- Bi2B4O6Se3 (P-3): r2SCAN crystal density 4.92 g/cm³, energy relative to competing phases 41 meV per atom, crystal binding energy relative to isolated atoms 5.37 eV atom⁻¹
- CrVTeBr$_{3}$ (Pmc2$_{1}$, #26): r2SCAN+U+rVV10 ΔH$_{f}$ -0.83 eV atom⁻¹
- Mn$_{4}$NCl$_{5}$ (C2, #5): r2SCAN+U net magnetic moment μ 0.00 Bohr magnetons per atom
- Cs$_{3}$Mg$_{2}$HgBi$_{3}$ (Pmmn, #59): r2SCAN+rVV10 calculated VBM–CBM gap 0.12 eV
- Nb$_{2}$W$_{2}$Fe$_{3}$ (P6/mmm, #191): r2SCAN volume 14.5 Å3/atom
- CoO2 (I-42d): r2SCAN+U+rVV10 ΔH$_{f}$ -0.55 eV atom⁻¹
- Li$_{6}$BBiN$_{2}$ (Cmmm, #65): r2SCAN net magnetic moment μ 0.00 Bohr magnetons per atom
- V$_{2}$Co$_{3}$IrGa$_{2}$ (P-4m2, #115): PBE crystal density 10.03 g/cm³, energy relative to competing phases 26 meV per atom, crystal binding energy relative to isolated atoms 5.13 eV atom⁻¹, density of states at the Fermi level 0.51 per eV per atom
- ZnThSnBr$_{8}$ (P222, #16): optB86b-vdW crystal density 5.24 g/cm³
- Na2CdSn (P63/mmc): r2SCAN bulk modulus B$_{0}$ 27 GPa
- Ba4Ni3C18 (P-3m1): r2SCAN+rVV10 (remark: the magnetic order is undecided) maximum local moment m$_{max}$ 0.50 Bohr magnetons, magnetic polarization J 0.03 T, abs((N_↑ − N_↓)/(N_↑ + N_↓)) at E$_{F}$ 11 %
- LaPt$_{2}$Si (I4$_{1}$/amd, #141): r2SCAN net magnetic moment μ 0.00 Bohr magnetons per atom
- Nd2NiGaO6 (P-1): r2SCAN+U (remark: 4f moments left out) maximum local moment m$_{max}$ 1.05 Bohr magnetons, magnetic polarization J 0.10 T, E(lowest non-FM order) − E(FM) 8 meV per magnetic atom
- UO$_{2}$F$_{2}$ (R-3m, #166): r2SCAN+rVV10 net magnetic moment μ 0.00 Bohr magnetons per atom
- PtGaAl (I4/mmm, #139): r2SCAN net magnetic moment μ 0.00 Bohr magnetons per atom
- KCrAs$_{2}$Se$_{7}$ (C2, #5): r2SCAN maximum local moment m$_{max}$ 2.84 Bohr magnetons, magnetic polarization J 0.00 T, E(lowest non-FM order) − E(FM) -5 meV per magnetic atom
- GdYB$_{4}$C$_{4}$ (P4/m, #83): r2SCAN crystal density 5.43 g/cm³, energy relative to competing phases 2 meV per atom, crystal binding energy relative to isolated atoms 6.86 eV atom⁻¹, density of states at the Fermi level 0.18 per eV per atom
- RbCdBr$_{3}$ (P4/mbm, #127): r2SCAN ΔH$_{f}$ -1.44 eV atom⁻¹ [observed: RbCdBr3 (Pnma): formation enthalpy = -727 kJ/mol (by solution calorimetry)]
- Cr$_{4}$FeGaSi$_{2}$ (I4/mcm, #140): PBEsol maximum local moment m$_{max}$ 1.57 Bohr magnetons, magnetic polarization J 0.31 T, abs((N_↑ − N_↓)/(N_↑ + N_↓)) at E$_{F}$ 1 %, E(lowest non-FM order) − E(FM) 235 meV per magnetic atom
- LiPdF$_{3}$ (R-3, #148): r2SCAN+rVV10 crystal density 4.92 g/cm³, energy relative to competing phases 66 meV per atom, crystal binding energy relative to isolated atoms 3.82 eV atom⁻¹
- AlWF$_{6}$ (P-1, #2): r2SCAN+U maximum local moment m$_{max}$ 1.34 Bohr magnetons, magnetic polarization J 0.00 T
- YAsS (P4/nmm, #129): r2SCAN volume 20.7 Å3/atom
- PaPtGe (F-43m, #216): r2SCAN crystal density 12.16 g/cm³, energy relative to competing phases 145 meV per atom, crystal binding energy relative to isolated atoms 6.13 eV atom⁻¹, density of states at the Fermi level 0.49 per eV per atom
- LiZnAs (P63mc): r2SCAN crystal density 4.91 g/cm³, energy relative to competing phases 34 meV per atom, crystal binding energy relative to isolated atoms 2.57 eV atom⁻¹ [observed: LiZnAs (zincblende, F-43m): density = 4.58 g/cm³]
- diamond-cubic Ge (Fd-3m, #227): r2SCAN+rVV10 shear modulus G 55 GPa, Young's modulus E 133 GPa [observed: shear modulus = 55.7 GPa (isotropic average), Young's modulus = 131.6 GPa (isotropic aggregate from single-crystal elastic data)]
- AuGa (Pm-3m, #221): r2SCAN ΔH$_{f}$ 0.01 eV atom⁻¹
- Lu4BiO4Br (Imma), gap: HSE06, wavelength: 589, thickness: 500: r2SCAN with independent particles and HSE06's gap, where absorption reaches 1 per μm photon energy at α = 1 × 10⁴ cm⁻¹ 1.84 eV
- Tl2C15F2 (P321): r2SCAN+rVV10 crystal density 4.47 g/cm³, energy relative to competing phases 18 meV per atom, crystal binding energy relative to isolated atoms 6.81 eV atom⁻¹, density of states at the Fermi level 0.01 per eV per atom
- MgPd(CN)$_{2}$ (R-3m, #166): r2SCAN crystal density 4.10 g/cm³, energy relative to competing phases 331 meV per atom, crystal binding energy relative to isolated atoms 5.27 eV atom⁻¹, density of states at the Fermi level 0.19 per eV per atom
- CuNiF4 (Cmmm): r2SCAN+U maximum local moment m$_{max}$ 1.73 Bohr magnetons, magnetic polarization J 0.00 T, E(lowest non-FM order) − E(FM) -20 meV per magnetic atom
- Sc4Zr3As3 (P63mc): PBE net magnetic moment μ 0.00 Bohr magnetons per atom
- Rb2SnBr6 (P4/mnc): PBE net magnetic moment μ 0.00 Bohr magnetons per atom